First-principles data

GGA-PBEsol run on La2O6SnSr (R3), constrained to the CaLa2SnO6 lattice finished: computed direct band gap = 4.267 eV
GGA-PBEsol run on Cd3Mg2S2Te3 (Imm2) finished: computed direct band gap = 0.822 eV
HSE run on Al3AsPSb (Cm), under 1.5 GPa pressure finished: computed direct band gap = 1.431 eV
DD-RSH-CAM run on Ag3FO4S (P-43m), -3% axial strain along [110] at fixed cross-section finished: computed direct band gap = 6.002 eV
r2SCANh run on NaMgP (R-3m), on the lattice of NaMgAs finished: computed direct band gap = 2.343 eV
B3PW91 run on LiNaS (P4/nmm) finished: computed direct band gap = 4.622 eV
r2SCAN+D3(BJ) run on AgGeO4Sc (I-4), constrained to the AgAlGeO4 lattice finished: computed direct band gap = 2.678 eV
HSE run on AsBa (C2/m) (remark: doubtful) finished: computed direct band gap = 0.489 eV
DD-r2SCANH run on Br2HK (R-3m) finished: computed direct band gap = 7.772 eV
LDA+U run on AlBSe4Zn (I-4), constrained to the ZnAlBS4 lattice finished: computed direct band gap = 2.340 eV
DD-r2SCANH run on Cl5FFr2GaNa (I4mm), applied [110]–[001] shear of +5.4% finished: computed direct band gap = 6.353 eV
RS-DDH run on BrPZn2 (I-42d), under uniaxial strain of -0.5% in the [001] direction finished: computed direct band gap = 3.034 eV
HSE run on CdPb2S3 (Immm), (001) in-plane biaxial strain of -0.8% finished: computed direct band gap = 1.771 eV
rVV10 run on GeMgO3 (P2_1/m), (001) in-plane biaxial strain of +2.4% finished: computed direct band gap = 2.646 eV [lab value: unstrained GeMgO3 (Pbca): optical gap = 5.68 eV (polycrystal, 295 K, diffuse reflectance)]
DD-r2SCANH run on O3Y2 (Pbcn), under 20 GPa pressure finished: computed direct band gap = 7.242 eV [lab value: O3Y2 (Ia-3) at ambient pressure: band gap = 5.6 eV (approximate)]
RS-DDH run on CaClO6Rh (P312) finished: computed direct band gap = 2.521 eV